Computed values

Al3AsSb2 (P3m1) by PBEsol → average volume per atom 27 Å³/atom
Cd2HgSe3 (Imm2) by Stillinger-Weber (force field) → average volume per atom 28 Å³/atom
Ca2PbSb2 (Immm) by HSE06 → average volume per atom 30 Å³/atom
Mg3BN3 (P4/mmm), -1% uniaxial strain along [001] by PBEsol → average volume per atom 11 Å³/atom; vs lab value: unstrained Mg3BN3 (P63/mmc): volume = 12.46 Å³/atom (diffraction)
Ba2YO4 (I4/mmm) by HSE06 → average volume per atom 18 Å³/atom
cubic perovskite barium metasilicate (Pm-3m) by LDA → average volume per atom 11 Å³/atom
Zn2SnSiN4 (I-4) by LDA → average volume per atom 11 Å³/atom
InGa2Sn (Fm-3m) by HSE06 → average volume per atom 23 Å³/atom